DFT results

Within DFT-PBE, intermetallic RhNiGa$_9$ in Pc is found to have a lattice constant a of 6.416 Å, a lattice constant b of 6.423 Å, a lattice constant c of 8.836 Å and a β of the conventional cell of 92.90 °. Within HSE06@PBE, sphalerite (ZnS) (biaxial ε$_∥$ = +1%, (111) plane) is found to have a calculated smallest direct gap of 3.276 eV. In the lab, unstrained ZnS (zincblende, F-43m) shows a band gap of 3.54 eV (300 K, direct). Within DFT-PBEsol, the niobium arsenide NbAs in I4$_1$md (with the lattice vectors of NbP) is found to have a bulk modulus of 265 GPa. As measured, NbAs (tetragonal, I41md) has a bulk modulus of 180 GPa (high-pressure XRD). CdZn2S2Se in Imm2 was studied in DFT-PBEsol, where its volume equals 22.0 Å³/atom. intermetallic MnCoPdNi in Pmmm was studied in DFT-PBE, where its volume equals 12.7 Å³/atom. eskolaite (Cr$_2$O$_3$) was studied in CHGNet 0.3.0 (machine-learned potential), where its volume equals 10.3 Å³/atom. In the lab, it shows a volume of 9.62 Å³/atom (diffraction). Within DFT-r2SCAN, Ga2In3As5 in R3m is found to have a density of 5.442 g/cm³, a mean distance to the nearest neighbour of 2.529 Å, a lattice constant a of 4.197 Å, a lattice constant c of 51.53 Å and a mean distance from the In site to its 4 nearest neighbours of 2.613 Å. LiBeSb in P63/mmc was studied in DFT-PBE, where its volume equals 19.6 Å³/atom. As measured, LiBeSb (P63mc) has a volume of 16.78 Å³/atom (diffraction). Within PET-OMat-S (machine-learned potential), Mo3TlTe3 in P63/m (+0.75% uniaxial strain along [11-20]) is found to have an energy relative to the unstrained cell of 0.134 meV/atom and a uniaxial stress, positive in tension of 0.209 GPa. Within DFT-PBEsol, HgS in P63mc (-1% uniaxial strain along [11-20]) is found to have a volume of 25.4 Å³/atom. Experimentally, unstrained HgS (F-43m) has a volume of 25.05 Å³/atom (diffraction). the scandium silver titanium oxide ScAgTi$_2$O$_6$ in I$\bar{4}$2m was studied in DFT-PBE, where its formation energy equals -2.55 eV/atom. Within DFT-PBEsol, BiSbO$_4$ in P2$_1$/c (biaxial ε$_∥$ = -1.5%, (001) plane) is found to have a mean electron effective mass of 0.48 m_e. Within DFT-PBEsol, LiNbO3-type TiMgO$_3$ is found to have a volume of 10.2 Å³/atom. As measured, TiMgO3 (R-3) has a volume of 10.26 Å³/atom (diffraction). Within DFT-PBEsol, Sr2PdO3 in Immm (remark: without LO-TO splitting) is found to have a highest zone-center phonon frequency of 648 cm-1. Ga$_3$AlIn$_4$P$_6$As$_2$ in Pm was studied in GFN1-xTB (tight binding), where its volume equals 24.3 Å³/atom. Within SevenNet-l3i5+D3(BJ) (machine-learned potential), Ga$_3$B$_3$N$_5$As in Cm (uniaxial strain ε = +2.4% along [100]) is found to have a volume of 11.2 Å³/atom.